Li₂InBiTe₄ [P2/m]
functional: HISS+SOC
remark: doubtful
hole mass (harmonic mean over directions): 0.437 m_e

WPt₈ [I4/mmm]
functional: r2SCAN meta-GGA
density of states within about 0.2 eV of the Fermi level: 0.864 states/eV per atom

N (elemental nitrogen) [P6₃/mmc]
functional: HSE06+D3
calculated band gap: 9.24 eV
experiment: N2 (Pa-3): optical gap 8.5 eV (film, 6 K, VUV absorption)

RbMgAuSe₂ [P2/c]
functional: r2SCAN+D3(BJ)+SOC
remark: doubtful
electron effective mass: 0.37 electron masses

Co4Ni [Immm], +1.2% biaxial strain in the (100) plane
functional: MEAM (force field)
remark: without LO-TO splitting
highest zone-center phonon: 310 cm⁻¹

CuIn₄AlS₈ [P-42m]
functional: HSE06 hybrid DFT
calculated smallest direct gap: 1.789 eV

Ca2HgF6 [Immm], +2.4% biaxial strain in the (001) plane
functional: r2SCAN meta-GGA
remark: without LO-TO splitting
highest zone-center phonon: 365 cm⁻¹

ScSb (scandium monoantimonide) [P6₃/mmc], at 2 GPa
functional: r2SCAN meta-GGA
phonon-limited resistivity at 300 K: 19.7 μΩ cm

Sr2TiPbO6 [Fm-3m]
functional: HSE06 hybrid DFT
calculated smallest direct gap: 3.488 eV
hole mass (harmonic mean over directions): 1.136 m_e

SrLaPd₂As₂ [C2/m]
functional: HSE06 hybrid DFT
volume: 23.0 Å³ per atom

Ca₂CuO₃ (dicalcium cuprate) [Immm], +0.5% uniaxial strain along [001]
functional: r2SCAN meta-GGA
longest distance from O to its first shell of neighbours: 1.945 Å
mean transverse strain: -0.147 %

TeSeO₆ [R-3], -1.2% uniaxial strain along [0001]
functional: DFT (PBEsol)
volume: 10.6 Å³ per atom

Al₄AsTe₃ [I4/mmm]
functional: SevenNet-0 (machine-learned potential)
bulk modulus: 31 GPa

HfAlSi [Fdd2]
functional: r2SCAN+SOC
volume: 17.2 Å³ per atom

ScGaAlN3 [P3m1], -0.5% uniaxial strain along [1-100]
functional: M06-SX
calculated band gap: 2.85 eV

VPdGe [P-62m]
functional: MACE-MPA-0 (machine-learned potential)
remark: not the ground state; doubtful: it relaxed to a cell whose proportions differ from the given one's by over 8%
shear modulus (Hill average): 61.47 GPa
Young's modulus (Hill average): 162.3 GPa
elastic constant C11: 230.7 GPa
elastic constant C12: 105.6 GPa
elastic constant C13: 128.9 GPa
elastic constant C33: 171.7 GPa

Sc₃C₂ [R-3c]
functional: OFR2
calculated band gap: 0.00 eV

Ag2PbBr4 [C2/m], +1.5% biaxial strain in the (010) plane
functional: HSE06 hybrid DFT
lowest optical phonon at the zone centre (negative if imaginary): 21.24 cm⁻¹

CdZn₂Te₃ [P3m1], at 1.5 GPa
functional: Stillinger-Weber (force field)
remark: without LO-TO splitting
highest zone-center phonon: 278 cm⁻¹

MgZnO₂ [P4/nmm], at 8 GPa
functional: DFT (PBEsol)
calculated smallest direct gap: 3.377 eV
experiment: MgZnO2 (alloy, P63mc): band gap 4.5 eV (film)

Rb2Au2HfS4 [C222]
functional: HSE06 hybrid DFT
volume: 27.4 Å³ per atom

BaPtSnGe₂ [I4mm]
functional: BEEF-vdW
density of states within about 0.2 eV of the Fermi level: 0.397 states/eV per atom

Cd₄Hg₂S₃Te₂Se [Cm]
functional: DFT (PBEsol)
transverse speed of sound in a polycrystal: 1.526 km/s
elastic Debye temperature: 167.8 K

MgYScAl [F-43m]
functional: HISS
lowest optical phonon at the zone centre (negative if imaginary): 192.3 cm⁻¹